First-principles data

## orthorhombic vanadium dioxide in Pca21, transition: Curie
HSE06 fit to orders results
mean-field Curie temperature from HSE06 energy mapping: 159 K
Curie-Weiss temperature from HSE06 energy mapping: 159 K
spin-wave bandwidth (HSE06, total-energy mapping): 141 meV
spin stiffness D (HSE06, fit to magnetic orderings): 151 meV Å²
expt.: VO2 (P42/mnm): Curie-Weiss temperature = -629 K (fit above the metal-insulator transition)

## cubic CuF6KNi in F-43m, transition: Curie
HSE06 fit to orders results
mean-field Curie temperature from HSE06 energy mapping: 926 K
Curie-Weiss temperature from HSE06 energy mapping: -1262 K
spin-wave bandwidth (HSE06, total-energy mapping): 241 meV

## orthorhombic ferric oxide in Imma, transition: Curie
HSE06 fit to orders results
mean-field Curie temperature from HSE06 energy mapping: 1080 K
Curie-Weiss temperature from HSE06 energy mapping: -1107 K
spin-wave bandwidth (HSE06, total-energy mapping): 151 meV
spin stiffness D (HSE06, fit to magnetic orderings): 810 meV Å²
expt.: Fe2O3 (hematite, R-3c): Curie-Weiss temperature = -2000 K

## Ba3Mn4Zn4As4Te5 in P-4m2, transition: Curie
HSE06 fit to orders results
mean-field Curie temperature from HSE06 energy mapping: 1140 K
Curie-Weiss temperature from HSE06 energy mapping: -1977 K
spin-wave bandwidth (HSE06, total-energy mapping): 128 meV

## tetragonal Mo2O7Y2 in I41/a, transition: Curie
HSE06 fit to orders results
mean-field Curie temperature from HSE06 energy mapping: 120 K
Curie-Weiss temperature from HSE06 energy mapping: 120 K
spin-wave bandwidth (HSE06, total-energy mapping): 51 meV
spin stiffness D (HSE06, fit to magnetic orderings): 41 meV Å²
expt.: Mo2O7Y2 (Fd-3m): Curie-Weiss temperature = -200 K